KPd2Ge2 in I4/mmm, no. 139 by r2SCAN meta-GGA -> volume 21 Å³/atom
Ta2Mn3Fe in P6_3/mmc, no. 194 by r2SCAN meta-GGA -> volume 14 Å³/atom
CrTiF6 in P4/mmm, no. 123 by r²SCAN+U -> volume 15 Å³/atom
KBeP in P-6m2, no. 187 by r2SCAN meta-GGA -> volume 21 Å³/atom
calcite LuBO3 by r²SCAN0 -> volume 11 Å³/atom; vs experimental value: volume 11.31 Å³/atom (diffraction)
Cs2KInSb2 in Ibam by GGA-PBE -> volume 45 Å³/atom
Sr2NiUO6 in C2/m, no. 12 by r²SCAN+U -> volume 14 Å³/atom
NaWMoO6 in F-43m, no. 216 by GGA-PBE -> volume 13 Å³/atom
BaSr2F6 in P-3m1, no. 164 by HSE06 hybrid DFT -> volume 18 Å³/atom
In2Al3SbAs4 in C2 by r²SCAN+rVV10 -> volume 26 Å³/atom
FeCoP in F-43m by r2SCAN meta-GGA -> volume 13 Å³/atom
cubic BaF2 in Fm-3m by HSE06 hybrid DFT -> volume 20 Å³/atom; vs experimental value: volume 19.86 Å³/atom (diffraction)
Rb2LiTlF6 in Fm-3m, no. 225 by HSE06 hybrid DFT -> volume 16 Å³/atom
AlPO4 in C2 by r2SCAN meta-GGA -> volume 17 Å³/atom; vs experimental value: AlPO4 (P3221): volume 12.88 Å³/atom (298 K, diffraction)
InSnGeTe in P-3m1, no. 164 by r2SCAN meta-GGA -> volume 33 Å³/atom
Na3WO4Cl in P4/nmm, no. 129 by GGA-PBE -> volume 17 Å³/atom; vs experimental value: volume 16.83 Å³/atom (293 K, diffraction)